| Formula | Symmetry | Functional | Result | measured |
|---|---|---|---|---|
| LaTaO4 | Cmc21 | r2SCAN meta-GGA | average volume per atom 13.7 Å3/atom | volume = 13.72 Å³/atom (diffraction) |
| UNi₄Sn | F4̄3m | OFR2 | ΔEf -0.20 eV/atom | - |